Simulation summary

According to PET-MAD-S 1.6+D3(BJ) (machine-learned potential), MgZnSe2 (P3m1) (P3m1 order with 50% unlike pairs) has a total energy with respect to the P3m1 configuration with 38% unlike-atom pairs of 3.069 meV atom⁻¹. According to DFT (r2SCAN), Ru4GeSi3 (R3) (+1.5% isotropic strain within the (0001) plane) has an atomic volume of 14 Å3/atom. According to SevenNet-l3i5 (machine-learned potential), W2GeSiO8 (Cmm2) has an atomic volume of 11 Å3/atom. According to SevenNet-0 (machine-learned potential), NbBiSr2O6 (Pmm2) has an atomic volume of 18 Å3/atom. According to DFT (PBEsol), NbMnP2 (P-3m1) has a DOS within ~0.2 eV of EF of 0.578 states/eV per atom, a mean Fermi speed of 3.026 10⁵ m/s, a spin polarization around the Fermi energy of -10.75 % and a maximum local spin moment of 1.977 μB. According to DFT-LDA, beta-cobalt has a B0 of 283 GPa. Experimentally, it has a bulk modulus of 182 GPa (300 K). According to optB86b-vdW, cubic calcium titanium oxide (Pm-3m) has a computed Eg (direct) of 2.299 eV. Experimentally, CaTiO3 (orthorhombic perovskite, Pnma) has a smallest direct gap of 3.5 eV (Gamma-Gamma, approximate). At the MACE-MPA-0 (machine-learned potential) level, NbCu3Se2S2 (Cmm2) (-0.5% isotropic strain within the (001) plane) shows an atomic volume of 22 Å3/atom. At the MACE-MPA-0 (machine-learned potential) level, Pt2GeSi (Pmc2_1) (+0.75% isotropic strain within the (001) plane) shows an energy relative to the unstrained structure of 1.204 meV atom⁻¹ and an average in-plane stress (σxx + σyy)/2 (tensile > 0) of 1.594 GPa. According to vdW-DF, NbTaLi2O6 (R3) has a direction-averaged hole mass mh (harmonic mean) of 2.071 mₑ. At the PET-MAD-S 1.6 (machine-learned potential) level, hafnium dioxide (P4_2/nmc) (8 GPa) shows a lowest ω_opt(Γ) (< 0 if imaginary) of 104.8 cm^-1. At the r2SCAN+rVV10 level, Ta3HfC2O2 (P3m1) (with the lattice vectors of HfTa3C2N2) shows a computed energy band gap of 0.0 eV.